With DFT-LDA, we obtain for AlGa3P2As2 (Cm, #8) (under 3 GPa pressure) (remark: doubtful: the result may owe much to the strain of another method's geometry) a calculated bandgap of 1.2 eV.
With evGW0@r2SCAN, we obtain for Ag2CaGeS2Se2 (Fmm2) a calculated bandgap of 2.4 eV.
With DFT (PBEsol), we obtain for Eu3SnZnTe5 (europium tin zinc telluride) (R3m, #160) a calculated bandgap of 0.0 eV.
Calculations on O (Pnnm) with GW (G0W0@r2SCAN) yield a calculated bandgap of 7.7 eV.
Calculations on Li3AgLu4S8 (P-3m1) with DFT (PBEsol) yield a calculated bandgap of 1.2 eV.
Calculations on Zr3Co2Ga3 (P-62m) with TASK yield a calculated bandgap of 0.0 eV.
With DFT-LDA, we obtain for Al5P2As2Sb (R3m, #160) (same cell size and shape as Ga5P2As2Sb) a calculated bandgap of 0.2 eV.
In experiments on unstrained Ta2C (P-3m1), the band gap is 0 eV (a metal, no gap). With DFT-LDA, we obtain for anti-CdI2-type tantalum hemicarbide (-1.5% equibiaxial strain in (10-10)) a calculated bandgap of 0.0 eV.
With HSE06 hybrid DFT, we obtain for AgC5N6H3 (P2_1/c, #14) (uniaxial [001] strain of +2.4%, laterally clamped) a calculated bandgap of 2.9 eV.
With DFT-LDA, we obtain for the Zr-Co-Ga compound ZrCoGa5 (P4/mmm, #123) a calculated bandgap of 0.0 eV.
With MS-B86bl, we obtain for Zr4VO3N2 (R-3m, #166) a calculated bandgap of 0.0 eV.
With HSE06+D3, we obtain for C4H12Si (Pnma, #62) (under 8 GPa pressure) a calculated bandgap of 7.9 eV.
Calculations on ordered Cs0.5Rb0.5O (C2/c, #15) with DD-r2SCANH yield a calculated bandgap of 4.8 eV.
With r2SCAN meta-GGA, we obtain for Mg2CdSn3O6 (magnesium cadmium tin oxide) (Cm, #8) a calculated bandgap of 1.9 eV.
Calculations on the Ti-Ta compound TiTa7 (P4/mmm, #123) (uniaxial [001] strain of +2%, laterally clamped) with DFT (PBEsol) yield a calculated bandgap of 0.0 eV.
Calculations on SrBi2TiO6 (strontium bismuth titanium oxide) (R3, #146) (under 3 GPa pressure) with HSE06 hybrid DFT yield a calculated bandgap of 4.0 eV.
Calculations on C16H22O8 (P-1, #2) (under 1 GPa pressure) with evGW@r2SCAN yield a calculated bandgap of 6.2 eV.
With r2SCAN meta-GGA, we obtain for SnSb3 (tin antimonide) (R-3m, #166) (uniaxial strain ε = -2% along [11-20]) a calculated bandgap of 0.0 eV.
Calculations on C7H6N4Se (P-1, #2) with DD-r2SCANH yield a calculated bandgap of 3.9 eV.
Calculations on Al2MoC2 (aluminum molybdenum carbide) (P-6m2, #187) with BEEF-vdW yield a calculated bandgap of 0.0 eV.
Measurements on La4Ti3O12 (R-3) find a band gap of 3.95 eV (powder, diffuse reflectance onset). Calculations on La4Ti3O12 (lanthanum titanium oxide) (R-3, #148) with HSE06 hybrid DFT yield a calculated bandgap of 4.6 eV.
With PBE0, we obtain for Ag3VSe4 (silver vanadium selenide) (P-43m, #215) a calculated bandgap of 2.3 eV.
With r2SCAN+SOC, we obtain for the Zr-Nb-Hg compound ZrNbHg6 (Amm2, #38) a calculated bandgap of 0.0 eV.
With M06-SX, we obtain for C28H14I2N4 (P-1) a calculated bandgap of 0.4 eV.
Calculations on WGa8 (I4/mmm) with DFT (PBEsol) yield a calculated bandgap of 0.0 eV.
Calculations on HfSTe (F-43m) with HSE06 hybrid DFT yield a calculated bandgap of 0.3 eV.
With r2SCAN+rVV10, we obtain for TlSe-type In0.5Ga0.5Se (+2.4% equibiaxial strain in (001)) (remark: doubtful: the gap is so narrow that the bands may be crossed or inverted) a calculated bandgap of 0.0 eV.
With vdW-DF2, we obtain for cesium diuranate (Cs2U2O7) (C2/m, #12) (+2.25% (001) biaxial strain, out-of-plane dimension fixed) a calculated bandgap of 1.5 eV.
With GW (G0W0@r2SCAN), we obtain for Pb5S2SeTe2 (I4mm) a calculated bandgap of 1.0 eV.
Calculations on C2H8MgN2O4Te2 (P2_1/c, #14) (under 8 GPa pressure) with r2SCAN+rVV10 yield a calculated bandgap of 2.4 eV.
With r2SCAN meta-GGA, we obtain for manganese sulfide (MnS) (P6_3/mmc, #194) (remark: not the ground state; doubtful: so small a gap may close between the k-points) a calculated bandgap of 0.0 eV.
Measurements on unstrained UPd2Si2 (ThCr2Si2 type, I4/mmm) find a band gap of 0 eV (a metal, no gap). With HSE06 hybrid DFT, we obtain for UPd2Si2 (uranium palladium silicide) (I4/mmm, #139) (+2.4% equibiaxial strain in (001)) a calculated bandgap of 0.0 eV.